Within PBEsol+DMFT, LaFe4Al8 [#139] is found to have a theoretical VBM–CBM gap of 0.00 eV. Within r2SCAN, Hf4CoP [#124] is found to have a D(E) averaged from about 0.4 eV below to about 0.4 eV above EF of 0.828 states/eV per atom. Within HISS+SOC, MgZr3N4 [#221] is found to have a bulk modulus K of 264 GPa. MnNi6In [P4/mmm] was studied in SevenNet-l3i5 (machine-learned potential), where its volume per atom equals 11.9 Å³/atom. MnN2Se2 [#164] (-3% biaxial strain parallel to (0001)) was studied in PBEsol, where its magnetic moment per atom equals 0.55 μ_B/atom. Within TM, Mo4Nb [#87] is found to have a D(E) averaged from about 0.2 eV below to about 0.2 eV above EF of 0.511 states/eV per atom. ZrTaSiSn [P3m1] was studied in r2SCAN, where its formation energy per atom equals -0.33 eV/atom. Within vdW-DF3-opt2, CTe2 [#136] is found to have a volume per atom of 35.4 Å³/atom. Ag3Cu2NiSn2 [#160] (external pressure of 12 GPa) was studied in r2SCAN, where its dilatation ΔV/V equals -8.373 %. Pb3Mg2S5 [C2/m] was studied in SevenNet-l3i5 (machine-learned potential), where its volume per atom equals 23.7 Å³/atom. ScAuAg [#107] was studied in PBEsol, where its D(E) averaged from about 0.2 eV below to about 0.2 eV above EF equals 0.366 states/eV per atom, its average Fermi velocity equals 5.462 10⁵ m/s, its Hill shear modulus equals 48.00 GPa, its Young's modulus E in the Hill approximation equals 127.2 GPa, its elastic stiffness constant C11 equals 147.5 GPa and its elastic stiffness constant C12 equals 118.5 GPa. Fe6CoNi [#187] was studied in SCAN (remark: doubtful), where its spin polarisation of the electronic states near the Fermi level equals -73.40 %. Experimentally, In0.75Ga0.25P (P63mc) has a band gap of 1.6 eV (nanostructure, 10 K, photoluminescence assigned to band-to-band emission). In3GaP4 [Amm2] (+2.25% biaxial strain in the (001) plane) was studied in HSE06@PBE, where its theoretical direct gap Eg,dir equals 1.046 eV. In experiments on GaAs (F-43m), the volume is 22.59 Å³/atom (diffraction). Within mBEEF, GaAs [#10] is found to have a volume per atom of 18.3 Å³/atom. Within LDA, Ta5Mo [#164] is found to have a D(E) averaged from about 0.2 eV below to about 0.2 eV above EF of 1.147 states/eV per atom. Mn5Ru [P-62m] was studied in PET-OMat-S (machine-learned potential), where its softest optical mode frequency at q = 0 (negative if unstable) equals 143.4 1/cm. Within LDA (VWN), Ti4SnC2Se [#187] (external pressure of 20 GPa) is found to have a D(E) averaged from about 0.2 eV below to about 0.2 eV above EF of 0.391 states/eV per atom. Within vdW-DF3-opt2, Sn2Ge3C [#8] is found to have a theoretical VBM–CBM gap of 0.00 eV. Within PET-MAD-S 1.6 (machine-learned potential), In7AlN8 [#38] is found to have a softest optical mode frequency at q = 0 (negative if unstable) of 81.84 1/cm. Ti4Mn3Fe [P4/mmm] (+2% biaxial strain in the (100) plane) was studied in r2SCAN, where its volume per atom equals 13.3 Å³/atom. Within r2SCAN+D3(BJ), Sn4TeS7 [P3m1] (+3% biaxial strain in the (0001) plane) (remark: without LO-TO splitting) is found to have a highest optical phonon frequency at Γ of 307 1/cm. Within HSE12, FeNb2O6 [#136] is found to have a magnetic moment per atom of 0.44 μ_B/atom. Within PBEsol, Hf5RhRu4 [#123] (+2% biaxial strain parallel to (001)) is found to have an E_strained − E_unstrained of 16.39 meV atom⁻¹ and an avg. in-plane stress (+ = tension) of 7.971 GPa. Pt4Cu5Al3 [P3m1] (on the lattice of Ag4Cu5Al3) was studied in PBEsol, where its D(E) averaged from about 0.4 eV below to about 0.4 eV above EF equals 0.349 states/eV per atom.